{"formula": "C12H12Cl2CuN2O10", "sg": "P-1", "xc": "r²SCAN+rVV10", "volume [Å³/atom]": 10.1}
{"formula": "tetragonal Al5RhSc", "sg": "#123", "xc": "r2SCAN meta-GGA", "volume [Å³/atom]": 16.9}
{"formula": "monoclinic Rh3Zn7", "sg": "#12", "xc": "r2SCAN meta-GGA", "volume [Å³/atom]": 13.5}
{"formula": "orthorhombic AgBaGe3Sr", "sg": "#69", "xc": "r2SCAN meta-GGA", "volume [Å³/atom]": 26.8}
{"formula": "rhombohedral AlBi2CrO6", "sg": "#146", "xc": "r²SCAN+U", "volume [Å³/atom]": 11.6}
{"formula": "tetragonal La2Pt3Si4V", "sg": "#115", "xc": "r2SCAN meta-GGA", "volume [Å³/atom]": 18.4}
{"formula": "tetragonal Cd3Cl10Rb4", "sg": "#139", "xc": "r²SCAN+rVV10", "volume [Å³/atom]": 28.9}
{"formula": "monoclinic Fe2Zr5", "sg": "#15", "xc": "r2SCAN meta-GGA", "volume [Å³/atom]": 19.8}
{"formula": "In2Al", "sg": "I4/mcm", "xc": "r2SCAN meta-GGA", "volume [Å³/atom]": 23.4}
{"formula": "trigonal Cu2GeSe3", "sg": "#157", "observed": "Cu2GeSe3 (Cc): volume = 21.48 Å³/atom (293 K, diffraction)", "xc": "r2SCAN meta-GGA", "volume [Å³/atom]": 21.8}
{"formula": "Pt3Cu3In2", "sg": "Pmmm", "xc": "r2SCAN meta-GGA", "volume [Å³/atom]": 15.1}
{"formula": "Ac4IrBr5", "sg": "Immm", "xc": "r²SCAN+rVV10", "volume [Å³/atom]": 34.7}
{"formula": "trigonal Cd2F9HgTl3", "sg": "#164", "xc": "r2SCAN meta-GGA", "volume [Å³/atom]": 17.6}
{"formula": "Nb4CrSi3", "sg": "I4/mcm", "xc": "r2SCAN meta-GGA", "volume [Å³/atom]": 15.3}
{"formula": "triclinic PS4Sb", "sg": "#2", "observed": "volume = 25.58 Å³/atom (293 K, diffraction)", "xc": "r²SCAN+rVV10", "volume [Å³/atom]": 25.6}
{"formula": "hexagonal BiC2Y3", "sg": "#194", "xc": "r2SCAN meta-GGA", "volume [Å³/atom]": 21.1}
{"formula": "rhombohedral Br6GaIn2Pu", "sg": "#146", "xc": "r²SCAN+rVV10", "volume [Å³/atom]": 35.0}
{"formula": "orthorhombic C7Re2Sc5", "sg": "#65", "xc": "r2SCAN meta-GGA", "volume [Å³/atom]": 12.2}
{"formula": "monoclinic Al11Zn18", "sg": "#8", "xc": "r2SCAN meta-GGA", "volume [Å³/atom]": 15.8}
{"formula": "rhombohedral I6LaNa2Tl", "sg": "#146", "xc": "r²SCAN+rVV10", "volume [Å³/atom]": 41.7}
{"formula": "monoclinic CsFePuS3", "sg": "#11", "xc": "r²SCAN+rVV10", "volume [Å³/atom]": 28.4}
{"formula": "TiNb2Zn6", "sg": "P6/mmm", "xc": "r2SCAN meta-GGA", "volume [Å³/atom]": 15.1}
{"formula": "triclinic C24H28Ni2", "sg": "#2", "xc": "r²SCAN+rVV10", "volume [Å³/atom]": 8.6}
{"formula": "orthorhombic LaPRh2", "sg": "#63", "xc": "r2SCAN meta-GGA", "volume [Å³/atom]": 18.3}